* rhombohedral antimony sulfide (Sb2S3) (R-3m): SevenNet-0+D3(BJ) (machine-learned potential) mean atomic volume 24 Å3/atom; vs experiment: Sb2S3 (Pnma): volume = 24.38 Å³/atom (293 K, diffraction)
* tetragonal NiCuAl (I-4m2): DFT-PBE mean atomic volume 14 Å3/atom
* BaSrNb2O6 (P4/mmm): MACE-MPA-0 (machine-learned potential) mean atomic volume 14 Å3/atom
* L10 FeNi (P4/mmm): DFT-PBEsol mean atomic volume 11 Å3/atom; vs experiment: volume = 11.49 Å³/atom (diffraction)